* Nb2SSe2Te (P3m1), +0.5% biaxial strain in the (0001) plane: optB88-vdW volume 24 Å³ per atom
* InSc4N5 (I4/m, #87): WC mean electron mass 0.56 electron masses
* GeSi2 (I-4m2), +0.5% biaxial strain in the (001) plane: GFN1-xTB (tight binding) energy relative to the unstrained cell 0.430 meV/atom, mean in-plane stress, positive in tension 0.600 GPa
* Zn2Al2O5 (P6_3/mmc, #194), under biaxial strain of -2% in the (10-10) plane: SevenNet-l3i5 (machine-learned potential) energy relative to the unstrained cell 6.958 meV/atom, mean in-plane stress, positive in tension -5.272 GPa
* SiO2 (P6222): r²SCAN+rVV10 (remark: doubtful: it includes the strain energy of another functional's geometry) energy of formation -3.1 eV per atom [experimental value: SiO2 (alpha, P3121): formation enthalpy -910.94 kJ/mol, or -3.1471 eV/atom (298 K)]
* InGaAlSb3 (P3m1, #156): RPBE energy of formation -0.2 eV per atom
* WMoGeSi3 (Amm2, #38), -0.75% axial strain in the [001] direction: PBE (remark: doubtful) density of states within about 0.2 eV of the Fermi level 0.104 states/eV per atom
* Al4GeSiS10 (Pmn2_1, #31), under biaxial strain of -0.8% in the (001) plane: HSE06@PBE theoretical band gap 3.1 eV
* HfZrTaS6, 2D slab: r2SCAN density of states within about 0.2 eV of the Fermi level 0.320 states/eV per atom
* LaYN2 (P4/mmm, #123): HSE06 theoretical smallest direct gap 0.544 eV
* Ba2CaTi3O9 (Cmmm, #65), [001]–[100] shear strain: +2.4%: r2SCAN energy relative to the unstrained cell 2.696 meV/atom, shear stress 2.926 GPa
* FePdGeSi (P2_1, #4): PBE volume 13 Å³ per atom
* RbLaTiO4 (I4mm): PBE (remark: doubtful: it includes the strain energy of another functional's geometry) energy of formation -2.8 eV per atom
* FePt2Ni (P4/mmm, #123): EAM (force field) volume 13 Å³ per atom
* LuGaAl2S6 (R3, #146): PET-MAD-S 1.6 (machine-learned potential) shear modulus (Hill average) 33.88 GPa, Young's modulus (Hill average) 90.38 GPa, elastic constant C11 147.3 GPa, elastic constant C12 76.06 GPa, elastic constant C13 57.68 GPa, elastic constant C33 140.8 GPa
* inverse perovskite Sr3PbO: r2SCAN volume 28 Å³ per atom [experimental value: volume 27.32 Å³/atom (diffraction)]
* HfS2 (hafnium(IV) sulfide) (Pca2_1, #29): revPBE (remark: doubtful: it includes the strain energy of another functional's geometry) energy relative to the P42/nmc structure -120.5 meV/atom
* Al3PAsSb (P3m1, #156), under biaxial strain of -3% in the (0001) plane: LAK volume 24 Å³ per atom
* InBr (indium monobromide) (Cmcm, #63): PET-MAD-S 1.6 (machine-learned potential) volume 32 Å³ per atom [experimental value: volume 32.67 Å³/atom (diffraction)]
* Sr2Hg2CTe (P-6, #174): r²SCAN+rVV10 (remark: doubtful: it includes the strain energy of another functional's geometry) energy of formation -0.2 eV per atom
* Pb2FeNbO6 (P4/mmm, #123), under biaxial strain of -1.6% in the (001) plane: MACE-MPA-0 (machine-learned potential) volume 13 Å³ per atom
* CsCl-type HgMn, +1% axial strain in the [001] direction: PBE net moment 0.0 μB per atom
* InGaAlN3 (P3m1, #156): PBEsol elastic constant C13 97.61 GPa, elastic constant C33 336.9 GPa, elastic constant C44 64.97 GPa, Poisson's ratio (Hill average) 0.293, Vickers hardness (empirical estimate) 12.23 GPa, longitudinal speed of sound in a polycrystal 6.982 km/s
* alpha-PbO2-type germanium(IV) oxide (Pbcn, #60): r2SCAN bulk modulus 263 GPa [experimental value: bulk modulus 256 GPa (powder, diamond-anvil X-ray diffraction)]